{"formula": "BaY2CuO5", "sg": "Pnma", "xc": "r²SCAN0", "theoretical band gap [eV]": 5.29}
{"formula": "α-SnS", "sg": "Pnma", "xc": "HSE06", "heat of formation [eV atom⁻¹]": -0.44, "observed": "formation enthalpy = -100 kJ/mol (298 K)"}
{"formula": "La10OSe14", "sg": "I41/acd", "xc": "MS2", "volume per atom [Å3/atom]": 26.5, "observed": "volume = 26.52 Å³/atom (153 K, diffraction)"}
{"formula": "wurtzite MgTe", "xc": "revTPSS", "a [Å]": 4.602, "lattice constant c [Å]": 7.440, "observed": "a = 4.53, c = 7.406 Å (wurtzite, 300 K)"}
{"formula": "AlI3", "sg": "P21/c", "xc": "r²SCAN", "heat of formation [eV atom⁻¹]": -0.77, "observed": "formation enthalpy = -313.8 kJ/mol (298 K)"}
{"formula": "KPb2Cl5", "sg": "P21/c", "xc": "revPBE", "theoretical band gap [eV]": 3.61, "observed": "band gap = 4.79 eV (monoclinic)"}
{"formula": "B1 AgCl", "xc": "r²SCAN+D4", "heat of formation [eV atom⁻¹]": -0.67, "observed": "formation enthalpy = -127 kJ/mol (cubic, 298 K)"}
{"formula": "NbF5", "sg": "C2/m", "xc": "optB86b-vdW", "theoretical minimum vertical gap between the valence and conduction bands [eV]": 4.96}
{"formula": "IrS2", "sg": "Pnma", "case": "on the r2SCAN structure", "xc": "G₀W₀@r²SCAN", "theoretical band gap [eV]": 1.01, "observed": "optical gap = 0.9 eV (300 K, direct)"}
{"formula": "Hg3AsS4Br", "sg": "P63mc", "xc": "rVV10", "volume per atom [Å3/atom]": 26.0}
{"formula": "hexagonal VSi2", "xc": "HSE06", "magnetic moment per atom [μB/atom]": 0.14}
{"formula": "K2Ce(PO4)2", "sg": "I41/amd", "xc": "HSEsol", "theoretical minimum vertical gap between the valence and conduction bands [eV]": 3.44, "observed": "K2Ce(PO4)2 (P21/c): band gap = 2.46 eV (optical absorption)"}
{"formula": "Cr2SiO4", "sg": "Fddd", "xc": "RPBE", "a [Å]": 5.769, "unit-cell parameter b [Å]": 10.391, "lattice constant c [Å]": 11.147, "observed": "a = 5.7, b = 9.585, c = 11.165 Å (diffraction, on the paper's own axes)"}
{"formula": "orthorhombic PrScO3", "xc": "r²SCAN+D3", "ion-clamped dielectric constant": 4.57}
{"formula": "alpha-Sm", "xc": "HSE06+D3", "remark": "4f moments left out", "spin moment of samarium [μB]": 0.19, "observed": "ordered moment = 0.1 μB (rhombohedral, for Sm)"}
{"formula": "alpha-KNO3", "xc": "r²SCAN0", "ion-clamped dielectric constant": 2.01}
{"formula": "defect chalcopyrite HgIn2Se4", "xc": "PBEsol", "volume per atom [Å3/atom]": 28.2, "observed": "volume = 28.00 Å³/atom (diffraction)"}
{"formula": "ferroelectric LiTaO3", "sg": "R3c", "xc": "r²SCAN+D4", "heat of formation [eV atom⁻¹]": -2.98, "observed": "formation enthalpy = -1419.2 kJ/mol (hexagonal, 298 K)"}
{"formula": "TlAgTe2", "sg": "I-4m2", "xc": "vdW-DF-cx", "a [Å]": 3.379, "lattice constant c [Å]": 19.626, "observed": "a = 3.92, c = 15.22 Å (diffraction)"}
{"formula": "1T-VCl2", "xc": "r²SCAN+rVV10", "heat of formation [eV atom⁻¹]": -1.77, "observed": "formation enthalpy = -452 kJ/mol (298 K)"}
{"formula": "half-Heusler ZrNiSn", "xc": "RPBE", "theoretical band gap [eV]": 0.50, "observed": "band gap = 0.45 eV (half-Heusler, single crystal, optical reflectivity with Kramers-Kronig analysis)"}
{"formula": "beta-MnS", "sg": "F-43m", "xc": "r²SCAN+D4", "remark": "in its own antiferromagnetic order", "magnetic moment per atom [μB/atom]": 0.00}
{"formula": "beta-YF3", "xc": "HSE06", "theoretical minimum vertical gap between the valence and conduction bands [eV]": 10.06}
{"formula": "FeOCl", "sg": "Pmmn", "case": "on the r2SCAN+U+rVV10 structure", "xc": "LC-ωPBE", "theoretical minimum vertical gap between the valence and conduction bands [eV]": 8.13}
{"formula": "orthorhombic CaCl2", "sg": "Pnnm", "xc": "vdW-DF3-opt2", "theoretical band gap [eV]": 5.35, "observed": "band gap = 10.5 eV (single crystal, XPS and quantum yield)"}
{"formula": "Cu3Au-type Pd3Pb", "xc": "BEEF-vdW", "volume per atom [Å3/atom]": 17.9, "observed": "volume = 16.16 Å³/atom (diffraction)"}
{"formula": "wurtzite ZnS", "sg": "P63mc", "xc": "HSEsol", "theoretical minimum vertical gap between the valence and conduction bands [eV]": 3.37, "observed": "band gap = 3.91 eV (2H, 2 K, gap at Gamma)"}
{"formula": "B2 CsCl", "xc": "BLYP", "frequency of the highest optical mode at Γ with LO–TO splitting [cm-1]": 134, "long-wavelength LO phonon frequency ωLO [cm-1]": 134, "observed": "zone-centre LO phonon = 165 cm⁻¹ (CsCl type, infrared reflectivity oscillator fit)"}
{"formula": "KInSe2", "sg": "C2/c", "case": "on the r2SCAN+rVV10 structure", "xc": "HSE06", "theoretical band gap [eV]": 2.53, "observed": "KInSe2 (C2/c): band gap = 2.71 eV (film, UV/visible spectroscopy)"}
{"formula": "spinel CdCr2O4", "xc": "B3LYP", "heat of formation [eV atom⁻¹]": -2.17}
{"formula": "KSb5S8", "sg": "Pc", "xc": "B3LYP", "remark": "it relaxed far from the starting structure", "a [Å]": 9.279, "unit-cell parameter b [Å]": 20.912, "lattice constant c [Å]": 13.466, "unit-cell angle β [°]": 134.83}
{"formula": "CuV2S4", "sg": "Fd-3m", "xc": "r²SCAN", "volume per atom [Å3/atom]": 17.1}